Computed values

## B$_4$N$_2$PAs (R3m), ε_[0001] = -1.5%, uniaxial
TM results
theoretical E$_g$: 0.00 eV

## Pd$_2$AuIn$_3$ (P$\bar{3}$m1)
HSE12s results
theoretical E$_g$: 0.00 eV

## Y$_6$AlGaSe$_4$ (C2/m), (001) plane strained biaxially by +1.5%
HSE06 results
theoretical E$_g$: 0.00 eV

## InAl$_2$GaAs$_2$Sb$_2$ (Pm), (010) plane strained biaxially by +0.75%
LDA results
theoretical E$_g$: 0.00 eV

## FeCo$_2$PdN (P4/mmm)
WC results
theoretical E$_g$: 0.00 eV

## Ga$_2$ScAsS$_3$ (Cm)
PBEsol results
theoretical E$_g$: 0.89 eV

## Pb$_2$Bi$_2$STe$_4$ (R3m)
rVV10 results
theoretical E$_g$: 0.39 eV

## HfZrTiSSe5 (P1)
HSE06+D3(BJ) results
theoretical E$_g$: 0.48 eV

## CaFeO$_4$ (I$\bar{4}$), in the CaRuO$_4$ lattice
PBEsol results
theoretical E$_g$: 0.62 eV

## BaMgAg$_2$V$_2$O$_8$ (P$\bar{3}$)
HSE12s results
theoretical E$_g$: 4.72 eV

## SrPt$_2$In$_2$ (I4/mmm)
HSE06 results
theoretical E$_g$: 0.00 eV

## LiCuGa$_2$Se$_3$S (P1)
HSEsol results
theoretical E$_g$: 2.35 eV

## CsSbCl$_6$ (R$\bar{3}$), (0001) plane strained biaxially by -1.2%
r2SCAN results
theoretical E$_g$: 2.46 eV

## Ag$_4$NiAu (P4/mmm)
GAM results
theoretical E$_g$: 0.00 eV

## Mg2SCl2 (R-3m)
r²SCANh results
theoretical E$_g$: 5.41 eV

## TaNbSn (I4mm)
HSE06 results
theoretical E$_g$: 0.00 eV

## Zr2CS MAX phase (P63/mmc), -1.5% biaxial strain in the (10-10) plane
HSE03 results
theoretical E$_g$: 0.00 eV
measured: unstrained Zr2CS (211 MAX phase, hexagonal, P63/mmc): band gap 0 eV (metallic, no gap)

## D022 VNi$_3$ (I4/mmm), (001) plane strained biaxially by +0.75%
LDA results
theoretical E$_g$: 0.00 eV

## hexagonal BaBr$_2$
PBE0 results
theoretical E$_g$: 5.68 eV

## K2HfTeO6 (Fm-3m)
r²SCAN-L results
theoretical E$_g$: 2.67 eV

## BaSr$_3$S$_4$ (P4/mmm)
M11-L results
theoretical E$_g$: 2.53 eV

## Hf2SSe3 (P-1)
LDA results
theoretical E$_g$: 0.38 eV
measured: Hf2SSe3 (alloy, P-3m1): band gap 1.35 eV (300 K, optical absorption edge)

## Y$_3$Au$_2$CuAl$_3$ (P$\bar{6}$2m)
HISS results
theoretical E$_g$: 0.00 eV

## Cd3ZnSe3Te (Pm)
HISS results
theoretical E$_g$: 1.96 eV